DFT results

Calculations on NiWO4 in P2/c (spins alternating (001) planes) with PBEsol yield a largest atomic spin magnetic moment of 1.454 μ_B and a relative energy E_rel (FM-initialized state taken as zero) of -17.92 meV per Ni atom. When NiWO4 (P2/c) is measured, the ordered moment is 2.25 μB (single crystal, for Ni, single-crystal neutron diffraction).
With r2SCAN, we obtain for ZnV3O7 in R-3 a largest atomic spin magnetic moment of 0.940 μ_B.
Calculations on Rh3Co2Sn2P in Pbam with PBE yield a largest atomic spin magnetic moment of 0.000 μ_B.
Calculations on Ba4AlFeNb2O12 in Amm2 (+4.5% [010] uniaxial strain, lateral dimensions fixed) with vdW-DF-cx yield a largest atomic spin magnetic moment of 3.900 μ_B.